rev-vdW-DF2 run on Ga4Se3S (P3m1) finished: electron band mass = 0.13 m_0
PBE run on Hg (P6/mmm), +1.6% [0001] uniaxial strain finished: total energy per atom referenced to zero strain = 0.463 meV atom⁻¹, stress along the uniaxial loading direction (positive for tension) = 0.308 GPa
PBE run on AlGa3N4 (Pm-3m) finished: average volume per atom = 9.4 Å³/atom
PBEsol run on TiMoN2O2 (C2/m), +0.5% biaxial strain in the (010) plane finished: lattice constant a = 12.75 Å, lattice constant b = 3.710 Å, unit cell dimension c = 6.626 Å, ρ = 4.518 g/cm³, mean NN distance = 1.846 Å, minimum first-shell distance around O = 1.808 Å
PET-OMat-S (machine-learned potential) run on Ac4CuGe2Hg (R-3m) finished: C44 = 16.84 GPa, Poisson's ratio (Voigt–Reuss–Hill average) = 0.349, longitudinal wave speed c_L in a polycrystal = 2.776 km s⁻¹, transverse sound velocity v_t of the polycrystalline aggregate = 1.335 km s⁻¹, Debye temperature Θ_D from the average sound velocity = 143.9 K
PET-OMat-S (machine-learned potential) run on Sn4SSeTe2 (P2/m) finished: average volume per atom = 29.5 Å³/atom
LDA run on pyrargyrite Ag3SbS3 (R3c), -1.2% biaxial strain in the (0001) plane finished: calculated lowest direct band-gap energy E_dir = 0.609 eV
PBE run on PdNiGe2 (Pmn21), +3.6% biaxial strain in the (001) plane, other dimensions held finished: density of states N(E) averaged over approximately E_F ± 0.2 eV = 0.333 states/eV per atom, total energy per atom referenced to zero strain = 31.34 meV atom⁻¹, direction-averaged in-plane stress σ_ip (positive for tension) = 8.389 GPa
r²SCAN run on Ba2HfO9SrTi2 (Cmmm), +2% (001) biaxial strain (remark: doubtful) finished: total energy per atom referenced to zero strain = 10.91 meV atom⁻¹
PBE run on IMn2P (P3m1) (remark: not the ground state; doubtful: it includes the strain energy of another functional's geometry) finished: heat of formation = 0.15 eV/atom
SevenNet-0 (machine-learned potential) run on CuNd2S4 (I4/mmm) finished: lowest Γ-point phonon frequency excluding acoustic modes (imaginary reported as negative) = -89.63 cm⁻¹
MACE-MPA-0+D3(BJ) (machine-learned potential) run on Ga8SSe5Te2 (Pm) finished: shear modulus (VRH average) = 19.47 GPa, aggregate Young's modulus Y (VRH) = 49.05 GPa
HSE06 run on BaBiFeO6Sr (F-43m) (remark: not the ground state) finished: total magnetic moment per atom = 0.31 μ_B/atom
MS2 run on O8SiSn2Ti (P3m1), under 4 GPa pressure finished: electron band mass = 0.86 m_0
r2SCAN+rVV10 run on 3R-Se2W, under 1 GPa pressure finished: calculated band-gap energy = 0.93 eV; vs experiment: Se2W (2H, P63/mmc) at ambient pressure: band gap = 1.2 eV (bulk, indirect)
r²SCAN run on O3PbZr (Amm2), +1% [010] uniaxial strain finished: average volume per atom = 14.7 Å³/atom; vs experiment: unstrained O3PbZr (Amm2): volume = 14.36 Å³/atom (diffraction)
r²SCAN run on Fe2S3 (R-3c), +3% [0001] uniaxial strain finished: total energy per atom referenced to zero strain = 6.832 meV atom⁻¹, stress along the uniaxial loading direction (positive for tension) = 4.781 GPa
revPBE run on Co5Ru (P2/m) finished: total magnetic moment per atom = 1.43 μ_B/atom
PET-MAD-S 1.6+D3(BJ) (machine-learned potential) run on Hg7S5Se2 (I-4m2) finished: shear modulus (VRH average) = 11.49 GPa, aggregate Young's modulus Y (VRH) = 32.21 GPa, C11 = 75.76 GPa, C12 = 37.26 GPa, C13 = 50.69 GPa, C33 = 61.64 GPa
rSCAN run on NbS4Se4TaZr2, ultrathin sheet, +1.5% in-plane biaxial strain (remark: doubtful) finished: density of states N(E) averaged over approximately E_F ± 0.2 eV = 0.523 states/eV per atom
PBE run on L12 Au3Li finished: lattice constant a = 4.077 Å, ρ = 14.65 g/cm³, mean NN distance = 2.883 Å; vs experiment: a = 3.973 Å (diffraction)
PBE run on tetragonal perovskite O3RuSr (I4/mcm), +1% (001) biaxial strain finished: out-of-plane strain normal to (001) = -0.783 %
HSE06@PBE run on MoO9W2 (Cmmm) finished: calculated band-gap energy = 1.86 eV
r²SCAN run on TiTaNbN3 (Imm2), +1% uniaxial strain along [010] finished: average volume per atom = 10.4 Å³/atom
HSE06@PBE run on BiSbTe3, ultrathin sheet, +3% in-plane biaxial strain finished: electron affinity χ = 4.58 eV
PET-OMAD-S+D3(BJ) (machine-learned potential) run on AgCl4In (C2/m) finished: heat of formation = -0.95 eV/atom
PET-OMat-S (machine-learned potential) run on B2Al3N5 (R3m) finished: heat of formation = -1.04 eV/atom
PBE+D3(BJ) run on LiBr (Pm-3m) finished: average volume per atom = 20.9 Å³/atom; vs experiment: LiBr (Fm-3m): volume = 20.81 Å³/atom (diffraction)
r²SCAN run on Ga2SSe, ultrathin sheet, -0.5% in-plane biaxial strain (remark: doubtful) finished: harmonic average of the effective mass of holes over crystal directions = 0.337 m_0
PBEsol run on BiTe4V (P2/m), -1.2% (001) biaxial strain finished: density of states N(E) averaged over approximately E_F ± 0.2 eV = 0.555 states/eV per atom, spin polarization near E_F = 34.40 %, maximum spin magnetic moment on a single atom = 1.052 Bohr magnetons, total energy per atom referenced to zero strain = 1.739 meV atom⁻¹, direction-averaged in-plane stress σ_ip (positive for tension) = -0.809 GPa
rev-vdW-DF2 run on AuPb2SbTe5 (P3m1) finished: heat of formation = -0.15 eV/atom
PET-OMat-S (machine-learned potential) run on Cs2F6NiTl (Fm-3m), under 10 GPa pressure finished: average volume per atom = 15.9 Å³/atom